Computed values

Q: What does DFT-PBEsol give for Ir₃MnV₂ [P4/mmm, #123]?
A: The volume is 13.6 Å³ per atom.

Q: What does DFT-HSE06 give for Bi₃Sn₂Au [Cc, #9]?
A: The density of states within about 0.4 eV of the Fermi level is 0.170 states/eV per atom.

Task: estimate the PET-OMAD-S (machine-learned potential) result for ZrAuAl [P63/mmc] (+1.5% uniaxial strain along [11-20]).
Answer: volume 17.9 Å³ per atom

Q: What does DFT-r2SCAN give for tricobalt nitride [P6₃22, #182]?
A: The density of states within about 0.2 eV of the Fermi level is 0.934 states/eV per atom, the spin polarisation near the Fermi level is -68.94 % and the largest spin moment on one atom is 1.313 μB.

Q: What does DFT-r2SCAN give for Pb₂VBr₆ [C2/m, #12] (remark: doubtful)?
A: The electron effective mass is 0.76 electron masses.

Q: What does MACE-MPA-0 (machine-learned potential) give for Fe2CuPt [P4/mmm]?
A: The highest zone-centre vibration of the computed cell is 252.7 cm⁻¹.

Q: What does HSEsol give for Cu₂Hf₃ [I4/mmm, #139] (at 4 gigapascals)?
A: The density of states within about 0.2 eV of the Fermi level is 0.519 states/eV per atom.

Task: estimate the DFT-PBEsol result for Sn₂CaSb [P4/mmm, #123].
Answer: formation energy -0.47 eV per atom

Task: estimate the DFT-PBEsol result for NbIrZn [P-6m2].
Answer: formation energy -0.35 eV per atom

Q: What does DFT-r2SCAN give for Ni₂Ag₂AsP [P4mm, #99] (constrained to the Rh₂Ni₂AsP lattice)?
A: The mean distance to the nearest neighbour is 2.294 Å and the mean distance from the Ag site to its first shell of neighbours is 2.726 Å.

Q: What does vdW-DF-cx give for Nb₂ZrC [Cmmm, #65]?
A: The density of states within about 0.2 eV of the Fermi level is 0.641 states/eV per atom and the mean Fermi velocity is 3.117 10⁵ m/s.

Task: estimate the r2SCAN50 result for Ga₄InP₃Sb₂ [R3m, #160] ((0001) plane strained biaxially by +3%).
Answer: volume 25.1 Å³ per atom

Task: estimate the DFT-HSE06 result for AgPtMo₅Nb [Pmm2, #25] (remark: doubtful: it includes the strain energy of another functional's geometry).
Answer: formation energy 0.16 eV per atom

Q: What does DFT-PBEsol give for PdWNbZr [Immm, #71] (uniaxial [010] strain of +2%)?
A: The lowest optical phonon at the zone centre (negative if imaginary) is 47.70 cm⁻¹.

In experiments on BiAlCl6 (P21/c), the volume is 29.79 Å³/atom (diffraction).
Q: What does HSE06+D3 give for BiAlCl₆ [P312, #149]?
A: The volume is 28.3 Å³ per atom.

Q: What does SevenNet-l3i5+D3(BJ) (machine-learned potential) give for HgIn4As4Se [R3m] (on the lattice of HgIn4As4S)?
A: The lowest optical phonon at the zone centre (negative if imaginary) is 20.73 cm⁻¹.